First-principles data

Q: What does WC give for Fe3N2 [I4/mmm] (+0.75% uniaxial strain along [100]) (remark: not the ground state)?
A: The magnetization M is 0.00 μB per atom.

Task: estimate the r²SCAN+rVV10 result for Mn$_{2}$AsPSe$_{8}$ [P$\bar{1}$].
Answer: magnetization M 0.40 μB per atom

Task: estimate the HSE result for ScRhFeCd [I-4m2] (remark: doubtful: it relaxed to a cell whose proportions differ from the given one's by over 8%).
Answer: magnetization M 0.63 μB per atom

Q: What does HISS give for CeAgGe [P6$_{3}$mc]?
A: The magnetization M is 0.34 μB per atom.

Q: What does r²SCAN+rVV10 give for V$_{3}$Mn$_{6}$AlGa$_{2}$ [Immm] (remark: doubtful)?
A: The magnetization M is 1.09 μB per atom.

Q: What does MS2 give for Heusler TiCo$_{2}$Sn?
A: The magnetization M is 0.50 μB per atom.
Measurements on TiCo2Sn (Fm-3m) find a saturation moment per atom of 0.49 μB.

Task: estimate the BEEF-vdW result for La$_{4}$CoIr$_{3}$Ge$_{4}$ [I$\bar{4}$2m].
Answer: magnetization M 0.07 μB per atom

Q: What does r²SCAN give for CrCdAlF$_{6}$ [P312] (fixed CrCdInF$_{6}$ cell)?
A: The magnetization M is 0.33 μB per atom.

Q: What does HSE give for Sc$_{5}$Co$_{4}$Ni [P4/mmm]?
A: The magnetization M is 0.14 μB per atom.

Task: estimate the r²SCAN+rVV10 result for Ni$_{3}$PdAg [C2/c].
Answer: magnetization M 0.50 μB per atom

Task: estimate the r²SCAN result for Hf2CrMn3 [R-3m] (-0.75% uniaxial strain along [1-100]) (remark: doubtful).
Answer: magnetization M 0.58 μB per atom

Q: What does r²SCAN+rVV10 give for cobalt digermanide [P$\bar{6}$2m]?
A: The magnetization M is 0.23 μB per atom.